First-principles data

## CsGaPH (P3m1, #156)
PBEsol results
bulk modulus B_0: 38 GPa

## Cs2Ag2HfSe3S (P1, #1)
EV93 results
remark: doubtful
directional harmonic mean hole mass ⟨1/m_h*⟩⁻¹: 0.914 m0

## BaZn2Si (R-3m, #166)
HSE06 results
density of states N(E) averaged over approximately E_F ± 0.2 eV: 0.518 states/eV per atom
mean carrier speed at the Fermi energy: 5.502 10⁵ m/s
G_H: 18.54 GPa
VRH Young's modulus: 48.59 GPa
C11: 81.89 GPa
C12: 35.55 GPa

## Sr2Zn3Ge (R-3m, #166)
PBEsol results
bulk modulus B_0: 49 GPa

## ordered In0.5Ga0.5As0.5P0.5 (I2_12_12_1, #24)
MS1 results
V/N: 24.3 Å³ per atom

## HfZr2 (P6/mmm, #191)
rev-vdW-DF2 results
remark: without LO-TO splitting
maximum zone-center phonon frequency (no LO-TO splitting): 164 1/cm

## Ta2Ru6AlZn3 (I4mm)
PBEsol results
enthalpy of formation: -0.28 eV per atom

## half-Heusler HfPtGe (F-43m), at 5 GPa
ωB97X results
calculated band gap: 5.54 eV

## CsTiO6Cl (P312), -1.2% biaxial strain in the (0001) plane
r2SCAN-L results
strain energy: 3.703 meV atom⁻¹
average in-plane stress (σ_xx + σ_yy)/2 (tensile > 0): -2.842 GPa

## ordered CsBeBr2.5Cl0.5 (Cm, #8)
PBEsol results
⟨ε_∞⟩: 2.920
long-wavelength refractive index n_∞ averaged over polarisation directions: 1.709

## CrGa2S4 (P-3m1), -0.75% biaxial strain in the (0001) plane
r2SCAN+rVV10 results
lattice strain perpendicular to the (0001) planes: 0.460 %

## CaMnBr5Cl (P1, #1)
rVV10 results
enthalpy of formation: -1.44 eV per atom

## Sr2Mg2SiGe (Pmc21)
r2SCAN results
enthalpy of formation: -0.55 eV per atom

## ZrCo2P2 (P-3m1), +3% uniaxial strain along [11-20]
LAK results
density of states N(E) averaged over approximately E_F ± 0.2 eV: 0.807 states/eV per atom

## ordered Si3Sn0.5Ge1.5C (Fmm2, #42)
HSE06 results
directional harmonic mean hole mass ⟨1/m_h*⟩⁻¹: 0.393 m0
G_H: 60.96 GPa
VRH Young's modulus: 151.9 GPa
ω_max(Γ) of the simulation cell: 720.1 1/cm
excess enthalpy over a mechanical mixture of Fmm2 Si2CGe and Fmm2 Si2SnGe: 3.736 meV atom⁻¹
Poisson's ratio ν_H in the Hill approximation: 0.246

## Y3Au2Zn (P4/mmm)
PBEsol results
V/N: 22.2 Å³ per atom

## LaY2C3O9F3 (Amm2, #38)
r2SCAN results
ω_max(Γ) of the simulation cell: 1489 1/cm

## CsPbTlCl6 (P312, #149)
GW (G₀W₀@HSE06) results
calculated minimum direct band gap: 5.018 eV

## BaWS4 (I41/a)
r2SCAN+SOC results
directional harmonic mean hole mass ⟨1/m_h*⟩⁻¹: 1.423 m0

## ordered Si0.75Ge0.25Cl2 (Pm, #6)
DSH results
calculated band gap: 4.27 eV

## alpha-Si3N4 (P31c)
PET-OMat-S (machine-learned potential) results
V/N: 10.7 Å³ per atom
measured: volume 10.49 Å³/atom (diffraction)

## scheelite-type ScVO4 (I41/a), -1.5% biaxial strain in the (001) plane
SevenNet-0+D3(BJ) (machine-learned potential) results
strain energy: 4.779 meV atom⁻¹
average in-plane stress (σ_xx + σ_yy)/2 (tensile > 0): -4.877 GPa

## Y2VAsO8 (I-4m2, #119)
PET-OMAD-S (machine-learned potential) results
bulk modulus B_0: 133 GPa

## NaLaTiO4 (P4/nmm, #129)
CAM-B3LYP results
calculated minimum direct band gap: 7.180 eV

## FrCsAt2 (P4/mmm, #123)
r2SCANh results
calculated band gap: 3.82 eV

## InAl2Bi3 (Imm2, #44), lattice fixed to that of InAl2Sb3
r2SCAN results
average nearest-neighbor distance: 2.697 Å
average nearest-neighbor distance at the 4-coordinate Bi site: 2.729 Å

## RuCoAl (Cmcm, #63), (001) in-plane biaxial strain of +0.8%
PBEsol results
remark: without LO-TO splitting
maximum zone-center phonon frequency (no LO-TO splitting): 417 1/cm

## In4B2P3As3 (P3m1, #156), external pressure of 4 GPa
PET-OMat-S (machine-learned potential) results
remark: without LO-TO splitting
maximum zone-center phonon frequency (no LO-TO splitting): 712 1/cm

## Zr6NiInGa (P-6)
PET-OMat-S (machine-learned potential) results
enthalpy of formation: -0.35 eV per atom

## HfTaCN (Pmma, #51)
WC results
density of states N(E) averaged over approximately E_F ± 0.2 eV: 0.284 states/eV per atom

## ordered PtS0.5SeTe0.5 (P3m1, #156)
rVV10 results
wavenumber of the lowest-lying optical phonon at the Brillouin zone centre (negative if imaginary): 23.43 1/cm

## CdPSeS2 (C2/m, #12)
PET-OMat-S+D3(BJ) (machine-learned potential) results
enthalpy of formation: -0.44 eV per atom